ZrAl3-type MnPd3: calculated and measured properties

Lattice constant a
- calculated, GGA-PBE: 3.933 Å
- calculated, r²SCAN: 3.917 Å
- lab: 3.87 Å (long-period Cu3Au-type superlattice, powder, neutron diffraction)
- lab: 3.913 Å (diffraction)

Lattice constant c
- calculated, GGA-PBE: 15.67 Å
- calculated, r²SCAN: 15.6 Å
- lab: 15.496 Å (diffraction)

Volume
- calculated, SevenNet-0 (machine-learned potential): 15.25 Å³/atom
- calculated, SevenNet-l3i5 (machine-learned potential): 15.28 Å³/atom
- calculated, r²SCAN: 14.86 Å³/atom
- calculated, GGA-PBEsol: 14.37 Å³/atom
- calculated, GGA-PBE: 15.08 Å³/atom
- calculated, CHGNet 0.3.0 (machine-learned potential): 15.2 Å³/atom
- lab: 14.83 Å³/atom (diffraction)